Compound & Space group & System & Theory & Remark & Result & experimental value \\
\hline
AlBNP & Cm, monoclinic & (010)-oriented surface, 4.6 Å thick film & PBE+D3(BJ) & - & work function 4.32 eV & - \\
PtNiGeSi & Pmc21 & (010) surface, 17.9 Å film & DFT-PBEsol & - & theoretical band gap 0.00 eV & - \\
ordered In$_{0.5}$Ga$_{0.5}$Sb & P3m1, trigonal & (11$\bar{2}$0)-oriented surface, 4.5 Å thick film & DFT-PBE & doubtful: it includes the strain energy of another functional's geometry & surface energy 0.31 J/m2 & - \\
Cu$_{3}$AgSO & R3m, rhombohedral & - & hybrid DFT (HSE06) & doubtful: it includes the strain energy of another functional's geometry & energy of mixing from Ag4SO and Cu4SO in the P-43m structure -2.588 meV/atom & - \\
pyrite-type PtSb$_{2}$ & - & - & DFT-PBE & - & lattice constant a 6.547 Å; density 10.38 g/cm³; mean distance to the nearest neighbour 2.713 Å; shortest distance between two atoms 2.713 Å & a = 6.44 Å, density = 10.91 g/cm³ (geversite, pyrite type) \\
Sb2Te3 & R-3m & sheet, 2 layers & r2SCAN+rVV10 & - & electron affinity 4.20 eV & - \\
corundum-type In2O3 & R-3c & - & DFT-PBEsol & - & formation energy -1.62 eV/atom & formation enthalpy = -925.92 kJ/mol (α, 298 K) \\
intermetallic V$_{3}$Al & Pm$\bar{3}$n, cubic & Ga$_{Al}$, with 12.5% gallium & DFT-PBEsol & doubtful & density of states within about 0.4 eV of the Fermi level 1.464 states/eV per atom; spin polarisation near the Fermi level -4.76 %; net spin moment of the cell 5.725 μB & - \\
ordered Hf$_{0.5}$Ti$_{0.5}$O$_{2}$ & C2/m, monoclinic & (001)-oriented surface, 14.5 Å thick film & DFT-PBE & - & electron affinity 3.91 eV & - \\
SrFe2As2 & I4/mmm & (100) surface, 6.0 Å film & DFT (r2SCAN) & - & density of states within about 0.2 eV of the Fermi level 0.408 states/eV per atom; spin polarisation near the Fermi level 18.24 %; largest spin moment on one atom 2.839 μB & - \\
SiS2-type BeCl$_{2}$ & - & neutral V$_{Be}$, 30-atom supercell & rev-vdW-DF2 & - & net spin moment of the cell 2 μB; largest spin moment on one atom 0.367 μB & - \\
Sc6B2TlSn & Fm-3m & - & PET-OMat-S (machine-learned potential) & - & transverse speed of sound in a polycrystal 3.516 km/s; elastic Debye temperature 423.2 K & - \\